AlBN2(11-20) slab in #160, 7.1-Å-thick slab by rev-vdW-DF2 (remark: doubtful: it includes the strain energy of another functional's geometry) => surface energy 1.61 J/m2
SnSi5Ge6 in #156, point defect Vac_Ge^0 (site 1 of 6), 36 atoms/cell by rSCAN (remark: doubtful: the moment doesn't fit the electron count, so bands are partly filled on this k-mesh) => theoretical gap between filled and empty levels 0.000 eV
Y4ZnP4O in #215, point defect Cl_O, 1 of 4 replaced by SevenNet-0+D3(BJ) (machine-learned potential) => substitution energy 4.26 eV
MgAl2 in P-3m1 by DFT (PBEsol) => lattice constant a 2.961 Å, lattice constant c 7.149 Å, density 2.395 g/cm³, mean distance to the nearest neighbour 2.870 Å, shortest distance between two atoms 2.825 Å
Ge4SnSiN8 in #160 by DFT (PBEsol) => hole mass (harmonic mean over directions) 0.714 m_e, shear modulus (Hill average) 162.0 GPa, Young's modulus (Hill average) 393.9 GPa, elastic constant C11 474.4 GPa, elastic constant C12 128.8 GPa, elastic constant C13 94.20 GPa
ZrFe6SiGe5 in #187 by TPSS (remark: doubtful: it includes the strain energy of another functional's geometry) => energy of mixing from ZrFe6Ge6 and ZrFe6Si6 in the P6/mmm structure -9.432 meV/atom
ordered Ge0.75Si0.25 in #160, point defect Ga_Ge (next to 1 Ge and 3 Si), 1 of 21 replaced by PET-OMAD-S (machine-learned potential) => substitution energy 0.07 eV
AgMg3 in P63/mmc by DFT (PBE) => density of states within about 0.2 eV of the Fermi level 0.324 states/eV per atom
ordered Hf0.5Ti1.5N in #38, point defect O_N (next to 1 Hf and 5 Ti), 1 of 8 replaced by MACE-MPA-0 (machine-learned potential) => substitution energy -1.68 eV
NbMnP(010) slab in #62, 3.6-Å-thick slab by DFT (r2SCAN) => work function 4.27 eV
GeC7 in P-43m by GFN1-xTB (tight binding) => bulk modulus 383 GPa
MnP-type PdGe(010) slab in #62, 5.4-Å-thick slab by DFT (PBEsol) => surface energy 1.31 J/m2
AlB2-type YB2 in P6/mmm by DFT (PBEsol) => density of states within about 0.4 eV of the Fermi level 0.349 states/eV per atom
Mg2ZnPd(110) slab in #225, 9.1-Å-thick slab by rev-vdW-DF2 => theoretical band gap 0.00 eV
Y2Sc3N5 in C2/m by HSEsol => theoretical band gap 0.88 eV
NaBiS2 in R-3m, (11-20) surface, 4.0 Å film by DFT (PBE) (remark: doubtful: it includes the strain energy of another functional's geometry) => surface energy 0.25 J/m2
orthorhombic MgSiN2 in Pna21, (100) surface, 7.9 Å film by DFT (PBEsol) => surface energy 2.01 J/m2
VOCl in Pmmn by rev-vdW-DF2 => volume 16.2 Å³/atom [lab value: volume = 16.44 Å³/atom (diffraction)]
δ-MoN in #186, point defect O_N (site 2 of 2), 1 of 16 replaced by DFT (PBEsol) => density of states within about 0.4 eV of the Fermi level 0.378 states/eV per atom
SnGe7C4 in P3m1, P substituting for C (site 3 of 4), 25% P by DFT (PBE) => density of states within about 0.4 eV of the Fermi level 0.270 states/eV per atom
V2C in P-3m1, (10-10) surface, 7.5 Å film by PET-OMat-S (machine-learned potential) => surface energy 3.15 J/m2
GeBiSb3Te7 in P3m1, neutral Sb vacancy (site 1 of 3), 36-atom cell, from the pure elements by DFT (LDA) (remark: doubtful: it includes the strain energy of another functional's geometry) => formation energy 2.01 eV
InGa2P2As in Imm2, (100) surface, 6.1 Å film by BLYP => electron affinity 4.16 eV
InTaS2Se2 in #6, 2D form, thickness of 2 layers by DFT (r2SCAN) (remark: doubtful) => ionization potential 5.87 eV
AlGa5As6 in #157 by PET-MAD-S 1.6 (machine-learned potential) => bulk modulus 66 GPa
SnGe4STe4 in Cm, (010) surface, 8.4 Å film by DFT (LDA) => electron affinity 4.29 eV
Sc2AlN3 in #11 by hybrid DFT (HSE06) => theoretical band gap 1.49 eV
YRu2P2 in #139 by DFT (PBE) (remark: doubtful: it includes the strain energy of another functional's geometry) => formation energy -1.03 eV/atom
alpha-W(110) slab, 11.3-Å-thick slab by EAM (force field) => surface energy 2.31 J/m2 [lab value: W (Im-3m): mean surface energy = 2.8 J/m² (solid-vapor surface)]
zinc-blende SiC(110) slab, slab thickness 10.8 Å, H-passivated by PBE+D3 (remark: doubtful: it includes the strain energy of another functional's geometry) => surface energy relative to the bulk and H2 molecules 0.076 J/m²
B2 TiRu(110) slab, 6.5-Å-thick slab by DFT (LDA) (remark: doubtful: it includes the strain energy of another functional's geometry) => surface energy 3.04 J/m2
In2SbBi, point defect Ge_Bi (site 2 of 3) in a sheet, 1 of 6 replaced by DFT (LDA) (remark: doubtful) => work function 4.94 eV